C20H10CoN12 (P-1): theory against experiment

Volume
- calculated, r²SCAN+rVV10: 11.43 Å³/atom
- lab: 12.17 Å³/atom (298 K, diffraction)